DFT results

## PdRhV2 (P4/mmm, No. 123)
HSE06 results
remark: without LO-TO splitting
top zone-centre optical mode: 302 cm^-1

## B4Mn (Immm, No. 71)
N12 results
atomic volume: 7 Å³ per atom
measured: B4Mn (C2/m): volume 7.33 Å³/atom (diffraction)

## Pd2Pt2Si (Cmmm, No. 65)
PBEsol results
mean density of states in a window of roughly ±0.2 eV centred on EF: 0.508 states/eV per atom

## Zn2Pb4I11Br (Pm)
LDA results
theoretical Eg^dir: 1.522 eV

## Co2Ga2S5 (P6_3/mmc, No. 194)
WC results
mean density of states in a window of roughly ±0.4 eV centred on EF: 0.407 states/eV per atom
spin polarization near the Fermi level: 17.41 %
maximum site-projected spin moment: 0.870 μB

## Ir2AgRu4 (Imm2), at 2 GPa
PET-OMAD-S (machine-learned potential) results
atomic volume: 14 Å³ per atom

## SSeSn (P4/mbm, No. 127)
r²SCAN results
E_f: -0.2 eV atom⁻¹

## Ta2Au (C2/m)
WC results
theoretical band-gap energy: 0.0 eV

## Cu8Ga (I4/mmm)
PBEsol results
E_f: -0.1 eV atom⁻¹

## Ag3PtZn (Cm, No. 8)
r²SCAN results
avg. NN distance at the Pt site (12 neighbors): 2.838 Å

## S2Zr (Fd-3m, No. 227)
PBEsol results
remark: doubtful: the gap is so narrow that the bands may be inverted
me*: 0.23 mₑ

## BiLi5O5 (C2/m, No. 12)
AM05 results
theoretical band-gap energy: 1.5 eV

## BrClIY (P-1, No. 2), uniaxial strain ε = -1% along [010]
rVV10 results
strain energy: 0.463 meV atom⁻¹
axial stress under uniaxial loading (tensile positive): -0.497 GPa

## Au2GaGe2 (Cmc2_1, No. 36)
HSE06 results
E_f: 0.0 eV atom⁻¹

## Pd7Ge3Si (P-6m2)
HSE06 results
mean density of states in a window of roughly ±0.4 eV centred on EF: 0.284 states/eV per atom

## SnPt2S2Se4 (P3m1), +1.2% uniaxial strain along [1-100]
rev-vdW-DF2 results
theoretical band-gap energy: 0.0 eV